Simulation summary

Compound, Space group, System, Theory, Remark, Result, measured
2H-S2Ta, -, -1.5% uniaxial strain along [11-20], HSE06+D3(BJ), -, calculated band gap 0.00 eV, -
As2Mo, C2/m, +4.5% uniaxial strain along [001], HSE, -, volume 17.0 Å³ per atom, unstrained As2Mo (C2): volume 16.77 Å³/atom (diffraction)
CaO3, Aea2, -, MACE-MPA-0 (machine-learned potential), -, formation energy -1.61 eV per atom, -
PtTiZn, P4mm, -, r²SCAN, -, "resistivity times mean free path, ρλ (along c) 16.13 10⁻¹⁶ Ω m²", -
CdKLiO2, P3m1, -, GGA-PBEsol, doubtful, mean electronic relative permittivity 4.128; long-wavelength refractive index (mean over directions) 2.032, -
ordered Cd0.25Zn0.75Se, P-4m2, -, PET-OMat-S+D3(BJ) (machine-learned potential), -, volume 24.1 Å³ per atom, -
BeTe4Zn3, I-42m, +1% biaxial strain in the (001) plane, WC, -, "energy relative to the unstrained cell 1.018 meV/atom; mean in-plane stress, positive in tension 0.731 GPa", -
AgSc2Sn, Fm-3m, -, vdW-DF-cx, -, volume 20.7 Å³ per atom, -
FeTi2V3, R-3m, -, GGA-PBEsol, -, bulk modulus 185 GPa, -
NiCu4, I4/m, -1.2% biaxial strain in the (001) plane, HSE03, -, calculated band gap 0.00 eV, "unstrained Cu0.8Ni0.2 (alloy): band gap 0 eV (metallic, no gap)"
AlGa2In3P6, P-4m2, -, DFT-LDA, -, hole mass (harmonic mean over directions) 0.184 m_e, -
montroydite (HgO), -, +2% biaxial strain in the (001) plane, PET-OMAD-S+D3(BJ) (machine-learned potential), -, volume 15.6 Å³ per atom, unstrained HgO (Pnma): volume 16.07 Å³/atom (diffraction)